Computed values

Crystal; Symmetry; Case; Method; Remark; Atomic volume [Å³ per atom]; experimental value
tetragonal Ru2CaP2; I4/mmm; -; HSE06; -; 15.9; -
orthorhombic Cu4CdCaO6; Pmm2; -; PBEsol; -; 11.9; -
LuScTe2BrCl; Pmm2; +3% biaxial strain in the (001) plane; r2SCAN+D3(BJ); -; 32.6; -
YZr4O9; P1; at 7.5 GPa; r2SCAN; -; 11.8; -
orthorhombic TlRb2NO4; Imm2; -; LDA; -; 16.4; -
monoclinic Sn3Sc2LuO6; C2/m; -; r2SCAN; -; 15.4; -
hexagonal Ni6TiSi4; P-6m2; -; vdW-DF3-opt2; -; 11.9; -
monoclinic HgCd3STe3; Pm; at 3 GPa; Stillinger-Weber (force field); -; 29.6; -
Sc2PdZn; P4/mmm; -; PBEsol; -; 17.7; -
tetragonal PdV; P4/nmm; -; optPBE-vdW; -; 14.5; -
monoclinic Zn2OS; Cm; -; SevenNet-l3i5 (machine-learned potential); -; 15.8; -
tetragonal AuNbTa2; P4/mmm; -; MS1; -; 17.4; -
hexagonal MoAs; P-6m2; -3% uniaxial strain along [0001]; optB86b-vdW; -; 16.1; -
orthorhombic Hg3MgSe2Te2; Cmm2; -; PET-OMat-S (machine-learned potential); -; 32.9; -
MgCdSe2; P4/mmm; -; PBEsol; -; 21.4; -
trigonal SnLaSbSe6; P312; -; HSE06; -; 29.2; -
γ-Si3N4; Fd-3m; -; PET-MAD-S 1.6 (machine-learned potential); -; 8.2; Si3N4 (P63/m): volume 10.39 Å³/atom (200 K, diffraction)
monoclinic Ga2Na2O2SSe; Pm; -1% biaxial strain in the (001) plane; MACE-MPA-0 (machine-learned potential); -; 19.5; -
monoclinic NbTa2C2N; Cm; -; HSE06; -; 11.1; -
LaCoNiAs2; I-4m2; -1% uniaxial strain along [001]; HSE06; doubtful; 17.7; -
SrLaPSe; R3m; +0.8% biaxial strain in the (0001) plane; vdW-DF2; -; 31.8; -
rhombohedral AlIn3Sb2As2; R3m; +2.4% biaxial strain in the (0001) plane; MACE-MPA-0 (machine-learned potential); -; 32.1; -
Cs3Au3P2; R-3m; -; rev-vdW-DF2; -; 32.3; -
Sr2Ir2GaGe; P4mm; -; SevenNet-l3i5 (machine-learned potential); doubtful: it relaxed to a cell whose proportions differ from the given one's by over 8%; 25.5; -